DFT results

GW (G₀W₀@PBE) gives ordered Ti0.5Zr0.5O2 (Cmmm, #65) a calculated VBM–CBM gap of 3.57 eV. Experimentally, Ti0.5Zr0.5O2 (alloy, Pbcn) has a band gap of 3.65 eV (diffuse reflectance at room temperature).
MACE-MPA-0+D3(BJ) (machine-learned potential) predicts that AlTi3N (Pm-3m, #221) (uniaxially strained by +3% along [110]) has a lowest optical-branch frequency at the BZ center (negative for an imaginary mode) of 175.4 cm-1.
DFT-PBEsol gives TaTiCa2O6 (I4/m, #87) an average volume per atom of 11.7 Å³/atom.
DFT-PBE predicts that cubic BaTiO3 (Pm-3m) (-2% biaxial strain in the (001) plane) has a strain energy of 11.10 meV atom⁻¹ and an average in-plane stress (tensile positive) of -6.840 GPa.
rev-vdW-DF2 predicts that ZrSSe (P6_3mc, #186) (P = 1 GPa) has an average volume per atom of 23.0 Å³/atom.
PET-MAD-S 1.6 (machine-learned potential) gives NbYSi2 (Pmn2_1, #31) a formation energy from the elements of -0.73 eV atom⁻¹.
AM05 predicts that ordered Hf1.5Zr1.5N2O3 (Cm, #8) (remark: doubtful: it includes the strain energy of another functional's geometry) has a formation energy from the elements of -2.68 eV atom⁻¹.
PET-OMat-S (machine-learned potential) gives NaLaPI (P4/mmm) (on the lattice of NaLaAsI) a shear modulus (VRH average) of 21.17 GPa, a Young's modulus (Voigt–Reuss–Hill average) of 52.60 GPa, a C11 of 76.06 GPa, a C12 of 29.19 GPa, a C13 of 10.23 GPa and a C33 of 60.85 GPa.
PET-MAD-S 1.6 (machine-learned potential) gives GaSb11 (Cm) a lowest optical-branch frequency at the BZ center (negative for an imaginary mode) of 32.04 cm-1.
r2SCAN+rVV10 gives Be (P6_3/mmc, #194) (P = 12 GPa) a c-axis resistivity–mean free path product of 24.51 10⁻¹⁶ Ω m².
DFT-PBEsol predicts that W2NbSi6 (C222, #21) (uniaxially strained by +3% along [100]) has an average volume per atom of 13.9 Å³/atom.
DFT-PBE gives NaInS2 (R-3m) (+2.4% biaxial strain in the (0001) plane) an average volume per atom of 22.2 Å³/atom. In the lab, unstrained NaInS2 (R-3m) shows a volume of 20.76 Å³/atom (diffraction).
rev-vdW-DF2 gives Ge2SbGaTe5 (P3m1, #156) (-0.75% isotropic strain within the (0001) plane) a density of states N(E) averaged over approximately EF ± 0.2 eV of 0.317 states/eV per atom, a strain energy of 0.753 meV atom⁻¹ and an average in-plane stress (tensile positive) of -0.548 GPa.
MACE-MPA-0+D3(BJ) (machine-learned potential) gives Ta2ScLaO8 (Cm, #8) an average volume per atom of 13.5 Å³/atom.
PBE+D3(BJ) predicts that WSeTe (Pm, #6) (+2% isotropic strain within the (001) plane) has a lattice parameter along the a axis of 6.217 Å, a lattice parameter b of 3.436 Å, a c-axis length of 13.07 Å, a crystallographic density Dx of 9.332 g cm⁻³, a mean distance to the closest neighbouring atom of 2.648 Å and a smallest first-neighbour distance of tellurium of 2.704 Å.
r2SCAN+rVV10 gives ZnSO4 (F-43m, #216) a conduction-band effective mass of 0.52 m_e.
MACE-MPA-0 (machine-learned potential) gives Pt2ErSi2 (I4/mmm, #139) a formation energy from the elements of -1.01 eV atom⁻¹.
DFT-r2SCAN gives C (R-3, #148) a calculated minimum direct band gap of 4.983 eV. As measured, C (diamond, Fd-3m) has a smallest direct gap of 7.2 eV (298 K).
PET-OMAD-S (machine-learned potential) gives ordered Ga0.75In0.125Al0.125N (P-42m, #111) (-1% isotropic strain within the (001) plane) an average volume per atom of 11.6 Å³/atom.
rev-vdW-DF2 predicts that Al2NCl (Pmn21) has a calculated minimum direct band gap of 0.996 eV.
rev-vdW-DF2 predicts that ordered AlTe0.5Se0.5 (P6_3mc, #186) has a formation energy from the elements of -0.53 eV atom⁻¹.
DFT-PBE gives Pt2PdCoGe2Si2 (I4mm, #107) a density of states N(E) averaged over approximately EF ± 0.2 eV of 0.210 states/eV per atom.
DFT-r2SCAN predicts that TaVP2 (C2) (+0.5% biaxial strain in the (001) plane) has a longest center-to-vertex distance in the Ta coordination polyhedron of 2.546 Å and an ε⊥ (normal to the (001) plane) of -0.217 %.
PET-OMAD-S+D3(BJ) (machine-learned potential) predicts that SnZr2HfS8 (C2/m, #12) (-3% isotropic strain within the (001) plane) has a strain energy of 14.41 meV atom⁻¹ and an average in-plane stress (tensile positive) of -3.843 GPa.
HSE06@PBE predicts that HfGeO4 (Cmmm, #65) (+2% isotropic strain within the (001) plane) has a calculated VBM–CBM gap of 3.47 eV.
r2SCAN0 gives TiSiO4 (I41md) a calculated minimum direct band gap of 4.490 eV.
DFT-PBE predicts that Si6GeSn5 (P3m1, #156) (-3% isotropic strain within the (0001) plane) has an average volume per atom of 25.5 Å³/atom.
DFT (LDA) gives SnPbF2Br2 (P4mm, #99) a lowest optical-branch frequency at the BZ center (negative for an imaginary mode) of -38.84 cm-1.
r2SCAN+rVV10 predicts that 1T-PtSe2 (P-3m1) (remark: doubtful: it relaxed to a cell whose proportions differ from the given one's by over 8%; without LO-TO splitting) has a highest Γ-point phonon frequency of 227 cm-1.
PBE+D3 predicts that ordered Cd0.25Zn0.75Se (Pmm2, #25) (+1.2% isotropic strain within the (100) plane) has a calculated VBM–CBM gap of 0.73 eV. In experiments on Cd0.25Zn0.75Se (alloy, F-43m), the band gap is 2.46 eV (film, 15 K, photoluminescence).
DFT (LDA) predicts that AgCuO (F-43m, #216) has an avg. Fermi velocity vF of 1.269 10⁵ m/s.
DFT (LDA) predicts that ordered CdSe0.75S0.25 (P-43m, #215) (under biaxial strain of +1% in the (001) plane, other dimensions fixed) has a calculated minimum direct band gap of 0.253 eV.